Computed values

We ran HISS on ClHgI3Pb2 in Cm and found that its V/N is 51 Å³ per atom.
We ran PBEsol+D3 on MgHg4STe4 in Imm2 (-3% uniaxial strain along [001]) and found that its V/N is 31 Å³ per atom.
When orthorhombic copper metagermanate (+1% biaxial strain in the (001) plane) is calculated with rVV10 (remark: not the ground state), the V/N is 12 Å³ per atom. In experiments on unstrained CuGeO3 (Pmma), the volume is 11.98 Å³/atom (diffraction).
We ran HSE06 on Co4IrNb in F-43m and found that its V/N is 13 Å³ per atom.
When STi2 in P-3m1 is calculated with PET-OMAD-S (machine-learned potential), the V/N is 16 Å³ per atom. In the lab, STi2 (Pnnm) shows a volume of 14.72 Å³/atom (diffraction).
We ran PET-MAD-S 1.6 (machine-learned potential) on AlTiW in P6_3/mmc and found that its V/N is 16 Å³ per atom.
We ran PBEsol on Ba2GeO6Sn in P2_1 and found that its V/N is 17 Å³ per atom.
When NbRh2 in Cmmm is calculated with PBEsol, the V/N is 15 Å³ per atom.
When BGa3P4 in Cm is calculated with LDA, the V/N is 18 Å³ per atom.
We ran HSE06 on GeMo6Si2 in P-62m and found that its V/N is 15 Å³ per atom.
When Mg2ScAg3 in P4/mmm is calculated with r2SCAN, the V/N is 19 Å³ per atom.
When Pb5SSe4 in I4/mmm is calculated with SCAN, the V/N is 29 Å³ per atom.